Sr₄S₃Se (Pm3̄m) was studied in DFT (PBEsol) (remark: without LO-TO splitting), where its highest-frequency Γ mode without LO–TO splitting equals 200 1/cm.
InGa₂Al₃As₆ (P3m1) (+3% biaxial strain in the (0001) plane) was studied in DFT (PBEsol) (remark: without LO-TO splitting), where its highest-frequency Γ mode without LO–TO splitting equals 361 1/cm.
Sc₂InN (R3̄m) was studied in r2SCAN meta-GGA (remark: without LO-TO splitting), where its highest-frequency Γ mode without LO–TO splitting equals 457 1/cm.
Ti₂CSb (P6₃/mmc) was studied in r2SCAN meta-GGA (remark: without LO-TO splitting), where its highest-frequency Γ mode without LO–TO splitting equals 586 1/cm.
Within vdW-DF3-opt1, SbS (P-3m1) (+2.25% shear strain between [11-20] and [0001]) (remark: without LO-TO splitting) is found to have a highest-frequency Γ mode without LO–TO splitting of 265 1/cm.
CrB-type niobium monoboride (Cmcm) (+4.5% shear strain between [001] and [010]) was studied in PET-OMAD-S (machine-learned potential) (remark: without LO-TO splitting), where its highest-frequency Γ mode without LO–TO splitting equals 627 1/cm.
When BiSeI (Pnma) is measured, the highest zone-centre phonon is 181 cm⁻¹ (film, Raman). Within r2SCAN+D3(BJ), BiSeI (P63mc) (remark: without LO-TO splitting) is found to have a highest-frequency Γ mode without LO–TO splitting of 179 1/cm.
Within r2SCAN meta-GGA, MgCd3S4 (P-43m) (-1.6% biaxial strain in the (001) plane) (remark: without LO-TO splitting) is found to have a highest-frequency Γ mode without LO–TO splitting of 341 1/cm.
Sc2SbAsO6 (R3m) (+1.6% biaxial strain in the (10-10) plane) was studied in HSE06 hybrid DFT (remark: without LO-TO splitting), where its highest-frequency Γ mode without LO–TO splitting equals 763 1/cm.
Within DFT-LDA, beta-lead(II) oxide (-0.5% biaxial strain in the (100) plane) (remark: without LO-TO splitting) is found to have a highest-frequency Γ mode without LO–TO splitting of 424 1/cm.
SnGeSi₄ (P3m1) was studied in PET-OMAD-S (machine-learned potential) (remark: without LO-TO splitting), where its highest-frequency Γ mode without LO–TO splitting equals 478 1/cm.
PtS2Cl2 (C2/m) (+2.4% uniaxial strain along [010]) was studied in r2SCAN+D3(BJ) (remark: without LO-TO splitting), where its highest-frequency Γ mode without LO–TO splitting equals 461 1/cm.
B₄N₂PAs (R3m) (+2.4% uniaxial strain along [11-20], other dimensions held) was studied in SevenNet-l3i5 (machine-learned potential) (remark: without LO-TO splitting), where its highest-frequency Γ mode without LO–TO splitting equals 1082 1/cm.
Rb2GeSeTe (P21/m) was studied in r2SCAN meta-GGA (remark: without LO-TO splitting), where its highest-frequency Γ mode without LO–TO splitting equals 256 1/cm.
Within r2SCAN meta-GGA, NiTa₇ (P4/mmm) (remark: without LO-TO splitting) is found to have a highest-frequency Γ mode without LO–TO splitting of 196 1/cm.
Zr₂VFe₃ (R3̄m) (at 16 GPa) was studied in r2SCAN meta-GGA (remark: doubtful; without LO-TO splitting), where its highest-frequency Γ mode without LO–TO splitting equals 379 1/cm.
NbMoTe4 (P-6m2) was studied in r2SCAN+rVV10 (remark: without LO-TO splitting), where its highest-frequency Γ mode without LO–TO splitting equals 279 1/cm.
Ti2TaGe3 (P2/m) was studied in MACE-MPA-0 (machine-learned potential) (remark: without LO-TO splitting), where its highest-frequency Γ mode without LO–TO splitting equals 244 1/cm.
Within GFN1-xTB (tight binding), Ga₃P₂As (I4̄m2) (remark: without LO-TO splitting) is found to have a highest-frequency Γ mode without LO–TO splitting of 327 1/cm.
Within HSE06 hybrid DFT, Co₂Fe₇ (P3̄1m) (remark: doubtful: the cells may be in different spin or electronic states, so their differences needn't come from the stated change; without LO-TO splitting) is found to have a highest-frequency Γ mode without LO–TO splitting of 322 1/cm.
ZrPt₂Ga (P6₃/mmc) was studied in DFT (PBEsol) (remark: without LO-TO splitting), where its highest-frequency Γ mode without LO–TO splitting equals 223 1/cm.
In₂AsSb (Pmm2) was studied in PET-OMAD-S (machine-learned potential) (remark: without LO-TO splitting), where its highest-frequency Γ mode without LO–TO splitting equals 211 1/cm.
In the lab, CdSe (F-43m) shows a zone-centre TO phonon of 169 cm⁻¹ (zincblende, 300 K). zinc blende cadmium selenide was studied in N12 (remark: without LO-TO splitting), where its highest-frequency Γ mode without LO–TO splitting equals 161 1/cm.
Within DFT (PBEsol), Li₂HgCl₃I (P1) (remark: without LO-TO splitting) is found to have a highest-frequency Γ mode without LO–TO splitting of 364 1/cm.